Within PBE, Ta₃Mo in P4/mmm, no. 123 (-2.25% biaxial strain in the (001) plane) is found to have a density of states within about 0.2 eV of the Fermi level of 1.053 states/eV per atom.

Cu₃Sn in P6̄m2, no. 187 was studied in LDA, where its volume equals 14.5 Å³ per atom. In the lab, Cu3Sn (Cmcm) shows a volume of 14.29 Å³/atom (293 K, diffraction).

wurtzite InSb in P63mc was studied in PBE, where its lowest optical phonon at the zone centre (negative if imaginary) equals 29.07 cm⁻¹.

RuNiC in Fdd2, no. 43 was studied in PBE, where its energy of formation equals 0.20 eV per atom.

Within HSE06@PBE, tetragonal germanium dioxide (at 8 GPa) is found to have a computed smallest direct gap of 4.194 eV. As measured, GeO2 (rutile, P42/mnm) at ambient pressure has a band gap of 4.68 eV.

Within PET-OMAD-S (machine-learned potential), BaPCl in Cc (-2% biaxial strain in the (001) plane) is found to have an energy relative to the unstrained cell of 3.410 meV/atom and a mean in-plane stress, positive in tension of -0.921 GPa.

rock-salt strontium telluride in Fm3̄m, no. 225 was studied in r2SCAN, where its Poisson's ratio (Hill average) equals 0.236, its longitudinal speed of sound in a polycrystal equals 3.702 km/s, its transverse speed of sound in a polycrystal equals 2.177 km/s and its elastic Debye temperature equals 214.0 K.

Within PBEsol, CoNiGeSi in Pmc2₁, no. 26 (-1% uniaxial strain along [001]) is found to have a density of states within about 0.2 eV of the Fermi level of 0.354 states/eV per atom, an energy relative to the unstrained cell of 0.570 meV/atom and a uniaxial stress, positive in tension of -1.034 GPa.

Nb₂TiMoO₈ in Cm, no. 8 was studied in PET-OMat-S (machine-learned potential) (remark: not the ground state), where its volume equals 14.0 Å³ per atom.

Within LDA, Sn₂WTeS₈ in Pmm2, no. 25 (remark: doubtful: the cells may differ in a second way, such as a distortion that only some of them made, so their differences needn't come from the stated change) is found to have a density of states within about 0.4 eV of the Fermi level of 0.333 states/eV per atom.

Within PBE, Na6LiCuS4 in C2/m is found to have a lowest optical phonon at the zone centre (negative if imaginary) of 30.60 cm⁻¹.

Cd₄Zn₂S₃Se₃ in P3m1, no. 156 was studied in PBEsol, where its volume equals 24.4 Å³ per atom.

La₃Sc in Imm2, no. 44 was studied in r2SCAN, where its volume equals 34.4 Å³ per atom.

Within PET-OMat-S (machine-learned potential), SnVN₂ in R3̄m, no. 166 is found to have a lowest optical phonon at the zone centre (negative if imaginary) of -313.0 cm⁻¹.

Within r2SCAN, TaW2Mo2 in C2/m (+1.6% biaxial strain in the (001) plane, other dimensions held) is found to have a mean distance to the nearest neighbour of 2.765 Å, a shortest distance from Mo to its first shell of neighbours of 2.763 Å and a longest distance from Mo to its first shell of neighbours of 2.856 Å.

L12 Pt₃Zn in Pm3̄m, no. 221 was studied in PET-OMAD-S (machine-learned potential), where its energy of formation equals -0.32 eV per atom.

Within MACE-MPA-0 (machine-learned potential), Pt₂PdNiSi₄ in Pm, no. 6 (remark: without LO-TO splitting) is found to have a top optical phonon of 390 cm⁻¹.

Within PBEsol, Ti2W5 in Fmmm (+2% uniaxial strain along [100], other dimensions held) is found to have a mean distance to the nearest neighbour of 2.732 Å, a shortest distance from Ti to its first shell of neighbours of 2.749 Å and a longest distance from Ti to its first shell of neighbours of 2.758 Å.

GeSi7 in Pmm2 (+3% shear strain between [100] and [010]) was studied in PBEsol, where its lowest optical phonon at the zone centre (negative if imaginary) equals 102.7 cm⁻¹.

indium monosulfide (InS) in C2/m, no. 12 (on the lattice of InSe) was studied in HSE06@PBE, where its computed smallest direct gap equals 1.978 eV. Measurements on unstrained InS (orthorhombic, Pnnm) find a smallest direct gap of 2.58 eV (single crystal, 10 K, optical absorption).

Within PBEsol, MnRuCo₂Pb₂ in P3̄m1, no. 164 (+1.5% uniaxial strain along [1-100]) is found to have a net moment of 0.93 μB per atom.

CrFeZnTl in P4mm, no. 99 was studied in PBE (remark: not the ground state), where its energy of formation equals 0.49 eV per atom.

Within PET-OMAD-S (machine-learned potential), GaSbP₆ in R3m, no. 160 (+1% biaxial strain in the (0001) plane) is found to have an energy relative to the unstrained cell of 1.415 meV/atom and a mean in-plane stress, positive in tension of 1.171 GPa.

Li₃Co₃OF₇ in Cm, no. 8 was studied in PBE+U, where its largest spin moment on one atom equals 2.760 μB.

V4AlS8 in F-43m (+2.25% shear strain between [001] and [110]) was studied in MACE-MPA-0 (machine-learned potential), where its energy relative to the unstrained cell equals 1.320 meV/atom and its shear stress equals 1.075 GPa.

zinc-blende Sn₀.₅Ge₀.₅ (-0.5% biaxial strain in the (110) plane) was studied in PBE, where its volume equals 29.9 Å³ per atom.

ordered Sn₀.₂₅Si₀.₇₅ in P3̄m1, no. 164 (-1% biaxial strain in the (10-10) plane) was studied in GFN1-xTB (tight binding) (remark: without LO-TO splitting), where its top optical phonon equals 470 cm⁻¹.

ordered AgTa₀.₅Nb₀.₅O₃ in R3, no. 146 (+3% biaxial strain in the (0001) plane) was studied in PET-MAD-S 1.6 (machine-learned potential), where its volume equals 12.5 Å³ per atom.

TiHfCN in Pm, no. 6 (+1.6% uniaxial strain along [001]) was studied in LDA, where its computed band gap equals 0.00 eV.

magnesium oxide (MgO) was studied in B3LYP, where its computed band gap equals 6.66 eV. Measurements on it find a band gap of 7.67 eV (ground-state structure, not zinc-blende).

Within PET-MAD-S 1.6+D3(BJ) (machine-learned potential), ZrHf₂S₄Se₂ in P3m1, no. 156 (+0.5% biaxial strain in the (0001) plane) is found to have an energy relative to the unstrained cell of 0.579 meV/atom and a mean in-plane stress, positive in tension of 0.759 GPa.

Within PBEsol, a sheet of GeBiSbTe4 is found to have a computed smallest direct gap of 0.592 eV.